Calculated properties

Pb₃O₄ [Pbam, No. 55], 9 GPa / HSE06 hybrid DFT / computed band gap: 1.68 eV [lab value: Pb3O4 (red lead, P42/mbc) at ambient pressure: band gap 2.14 eV]
CaAu₄P₂ [R3̄m, No. 166] / r2SCAN meta-GGA / formation energy: -0.28 eV per atom
ordered Ga₂S₁.₅SeTe₀.₅ [Cm, No. 8] / rev-vdW-DF2 / formation energy: -0.50 eV per atom
Ca₂CdO₃ [P3̄m1, No. 164], same cell size and shape as Ca₂MgO₃ / HSE06 hybrid DFT / computed band gap: 4.43 eV
NaGaTe₂ [R3̄m, No. 166] / DFT-LDA / density of states within about 0.2 eV of the Fermi level: 0.326 states/eV per atom / mean Fermi velocity: 4.955 10⁵ m/s
SnSi₄O₉ [C2, No. 5], 6 GPa / G0W0+BSE / binding energy of the lowest direct exciton: 0.713 eV / energy of the lowest bright exciton: 4.663 eV / refractive index at 589 nm with excitons: 1.914
HfSnS₂Te₂ [Imma, No. 74] / rev-vdW-DF2 (remark: without LO-TO splitting) / highest zone-center phonon frequency: 290 cm⁻¹
CoNiPt₂ [P6̄m2, No. 187] / DFT-LDA / net magnetic moment: 0.82 μB per atom
C6H12N2Te4 [P-1] / rVV10 / extinction coefficient at 193 nm: 1.317
SrLi₂Ag [Cmcm, No. 63] / r2SCAN meta-GGA / bulk modulus: 21 GPa
ordered RbMg₀.₅Hg₀.₅F₃ [Fm3̄m, No. 225] / r2SCAN meta-GGA / Poisson's ratio (Hill average): 0.327 / longitudinal speed of sound in a polycrystal: 4.422 km/s / transverse speed of sound in a polycrystal: 2.240 km/s / elastic Debye temperature: 298.5 K
ordered In₀.₈Al₀.₂P₀.₈Sb₀.₂ [Imm2, No. 44], (001) biaxial strain, ε = +1.5% / GFN1-xTB (tight binding) / energy relative to the unstrained cell: 2.311 meV/atom / mean in-plane stress, positive in tension: 0.956 GPa
AgZnAsO₄ [I4̄, No. 82] / r2SCAN meta-GGA / volume: 14.6 Å³ per atom
Ba₃W₂O₉ [R3̄m, No. 166] / HSE06 hybrid DFT / lattice constant a: 5.733 Å / lattice constant c: 20.95 Å / density: 7.719 g/cm³ / mean distance to the nearest neighbour: 2.090 Å / shortest distance from Ba to its first shell of neighbours: 2.783 Å / longest distance from Ba to its first shell of neighbours: 3.034 Å
alpha-Ga2O3 [R-3c], -2.4% biaxial strain in the (10-10) plane / r2SCAN meta-GGA / energy relative to the unstrained cell: 14.58 meV/atom / mean in-plane stress, positive in tension: -10.03 GPa
chalcopyrite AgInSe₂ [I4̄2d, No. 122], uniaxial strain ε = +1.6% along [001] / evGW0@r2SCAN / computed smallest direct gap: 0.718 eV / median energy of the optical transitions: 4.689 eV [lab value: unstrained AgInSe2 (chalcopyrite, I-42d): band gap 1.24 eV (direct)]
La6GaPb2 [Amm2] / vdW-DF3-opt2 (remark: doubtful: it includes the strain energy of another functional's geometry) / formation energy: -0.47 eV per atom
ZrSnSi₂O₈ [I4̄, No. 82] / rigid-ion Morse (force field) / volume: 10.0 Å³ per atom
cotunnite (PbCl₂) [Pnma, No. 62], sheared by +1.5% between the [010] and [100] axes / DSH / computed smallest direct gap: 5.801 eV [lab value: unstrained PbCl2 (orthorhombic, Pnma): band gap 4.88 eV (298 K)]
Hf3ZrO8 [P-4m2], -3% biaxial strain in the (110) plane, other dimensions held / GGA-PBEsol / computed smallest direct gap: 4.226 eV
Ag₂HgSiSe₂Te₂ [Pm, No. 6] / TM (remark: doubtful: the gap is so narrow that the bands may be crossed or inverted) / computed band gap: 0.02 eV
SrLa₂Te₂F₄ [I4/mmm, No. 139] / SevenNet-0+D3(BJ) (machine-learned potential) / elastic constant C44: 25.98 GPa / Poisson's ratio (Hill average): 0.304 / longitudinal speed of sound in a polycrystal: 3.989 km/s / transverse speed of sound in a polycrystal: 2.118 km/s / elastic Debye temperature: 255.5 K
Ga₆AlP₆As [R3m, No. 160], 2 GPa / GGA-PBEsol / volume: 20.0 Å³ per atom
Ag4CuCl5 [R3m], +2.4% biaxial strain in the (0001) plane, other dimensions held / GGA-PBEsol / computed band gap: 0.24 eV
Ge₃PbC₆ [R3m, No. 160] / HSE06 hybrid DFT / density of states within about 0.2 eV of the Fermi level: 0.098 states/eV per atom
ordered Ga₀.₂₅Al₀.₇₅Sb [P4̄3m, No. 215] / GW (G₀W₀@PBE) / computed smallest direct gap: 1.282 eV
ordered Ga₀.₈₇₅Al₀.₁₂₅Te₀.₁₂₅Se₀.₈₇₅ [P3m1, No. 156], 2 GPa / r2SCAN+D3(BJ) / volume: 23.9 Å³ per atom
RbPbCl₃ [R3̄c, No. 167] / HSE06 hybrid DFT / volume: 34.9 Å³ per atom
MAX-phase Zr₂GaC / PET-MAD-S 1.6 (machine-learned potential) (remark: without LO-TO splitting) / highest zone-center phonon frequency: 559 cm⁻¹
SrCu2GeSb2 [P-3m1] / DFT-LDA / formation energy: -0.24 eV per atom
HfGe₂ [I4/mmm, No. 139] / vdW-DF3-opt2 / volume: 17.7 Å³ per atom [lab value: HfGe2 (Cmcm): volume 18.03 Å³/atom (diffraction)]
Se [C2/m, No. 12], 6 GPa / HSE06+D3(BJ) / computed band gap: 0.00 eV [lab value: Se (hexagonal tellurium structure) at ambient pressure: band gap 1.8 eV (298 K)]